Simulation summary

According to PET-OMat-S (machine-learned potential), gallium selenide (GaSe) (space group #140) has a volume of 24.3 Å³/atom. In experiments on GaSe (P63/mmc), the volume is 24.13 Å³/atom (diffraction).